monoclinic Sn3Pb3SeS5 (Cm, #8)
functional: PBE0
calculated band gap: 1.26 eV

trigonal IrKTe2 (P-3m1, #164)
functional: SevenNet-0 (machine-learned potential)
remark: without LO-TO splitting
highest phonon wavenumber at q = 0 (without LO–TO splitting): 137 cm^-1

orthorhombic Ti2Hf2CN3 (Pmmm, #47)
functional: PET-MAD-S 1.6 (machine-learned potential)
remark: without LO-TO splitting
highest phonon wavenumber at q = 0 (without LO–TO splitting): 679 cm^-1

MoRh2Al (P4/mmm)
functional: r²SCAN+rVV10
ΔH_f: -0.65 eV/atom

tetragonal PtMoO4 (I41md, #109)
functional: MACE-MPA-0 (machine-learned potential)
lowest optical phonon frequency at Γ (imaginary shown as negative): 95.02 cm^-1

trigonal Zn5HgMg2S8 (P3m1, #156)
functional: r2SCAN meta-GGA
conduction-band effective mass: 0.26 m_e

trigonal PdRb2C2 (P-3m1, #164), in the unit cell of K2PdC2
functional: GW (G0W0@HSE06)
calculated minimum direct band gap: 3.007 eV
lab value: unstrained PdRb2C2 (P-3m1): smallest direct gap 2.77 eV (powder, diffuse reflectance)

monoclinic PtCaAs2O8 (C2/m, #12)
functional: SevenNet-l3i5+D3(BJ) (machine-learned potential)
lowest optical phonon frequency at Γ (imaginary shown as negative): 37.21 cm^-1

cubic In4P3N (P-43m, #215)
functional: HSE06 hybrid DFT
remark: doubtful
calculated band gap: 0.36 eV

RbKAgAs (P21/m)
functional: PET-MAD-S 1.6 (machine-learned potential)
Hill shear modulus: 11.50 GPa
VRH Young's modulus: 29.41 GPa
highest phonon frequency at q = 0 for the cell used in the calculation: 218.3 cm^-1
ν (Hill average): 0.279
longitudinal acoustic velocity (polycrystalline average): 3.034 km/s
transverse wave speed c_T in a polycrystalline solid: 1.680 km/s

LuPt2Al3 (P6/mmm)
functional: GGA-PBEsol
ΔH_f: -0.96 eV/atom

monoclinic Ca4Zn2SbAsBi2 (Cm, #8)
functional: GGA-PBEsol
cell volume per atom: 26.6 Å³ per atom

triclinic In3TlH4Te4 (P1, #1)
functional: r²SCAN+D3(BJ)
remark: without LO-TO splitting
highest phonon wavenumber at q = 0 (without LO–TO splitting): 4342 cm^-1

Cs2SrMnBr6 (Fm-3m)
functional: MACE-MPA-0 (machine-learned potential)
cell volume per atom: 37.6 Å³ per atom

monoclinic Be2KCsBr6 (Cm, #8)
functional: MS1
calculated band gap: 5.20 eV

monoclinic LuYLaF3Br6 (Cm, #8)
functional: optPBE-vdW
remark: doubtful
conduction-band effective mass: 6.22 m_e

monoclinic Cd2GeSn3Se6 (C2/m, #12)
functional: r2SCAN meta-GGA
ΔH_f: -0.42 eV/atom

tetragonal ZnHf (P4/nmm, #129)
functional: SOGGA
ΔH_f: -0.16 eV/atom

hexagonal C6N6O3 (P63/m, #176), at a pressure of 1 GPa
functional: MACE-MPA-0+D3(BJ) (machine-learned potential)
remark: doubtful: it relaxed to a cell whose proportions differ from the given one's by over 8%
cell volume per atom: 12.7 Å³ per atom

orthorhombic Al2V6C (Immm, #71)
functional: HSE06 hybrid DFT
ΔH_f: -0.38 eV/atom

hexagonal SnMg4C2Sb (P-6m2, #187)
functional: r²SCAN+SOC
cell volume per atom: 18.1 Å³ per atom

ZrRuRhGa (F-43m)
functional: PET-OMat-S (machine-learned potential)
lowest optical phonon frequency at Γ (imaginary shown as negative): 172.6 cm^-1

orthorhombic HfKF5 (Immm, #71)
functional: BLYP+U
K_0: 26 GPa

tetragonal Nb2TaP3 (I41md, #109)
functional: HSE06 hybrid DFT
calculated band gap: 0.00 eV

SrLi (P4/mmm)
functional: PET-OMAD-S (machine-learned potential)
K_0: 12 GPa

In2CN2O2 (P63/mmc)
functional: revTPSS
conduction-band effective mass: 0.40 m_e

cubic CmCo2 (Fd-3m, #227), using the crystal lattice of CmPt2
functional: r2SCAN meta-GGA
magnetic moment per atom: 3.30 Bohr magnetons per atom

monoclinic Tl3Y2LaSe6 (C2/m, #12)
functional: r2SCAN meta-GGA
static dielectric constant ε_0: 21.9

orthorhombic NiPtIrZr (Pmmm, #47)
functional: DFT-LDA
DOS within ~0.2 eV of E_F: 0.777 states/eV per atom
average v_F: 3.014 10⁵ m/s
maximum atom-resolved spin moment: 0.000 Bohr magnetons

monoclinic SnCd2O4 (C2/m, #12)
functional: GGA-PBEsol
cell volume per atom: 13.4 Å³ per atom
lab value: SnCd2O4 (Pbam): volume 12.51 Å³/atom (diffraction)

tetragonal NiMnTiHf (P4mm, #99)
functional: MS-PBEl
DOS within ~0.2 eV of E_F: 0.659 states/eV per atom
average v_F: 3.522 10⁵ m/s

rhombohedral MgCN2 (R-3m, #166)
functional: DFT-LDA
ΔH_f: -0.84 eV/atom
lab value: formation enthalpy -252.3 kJ/mol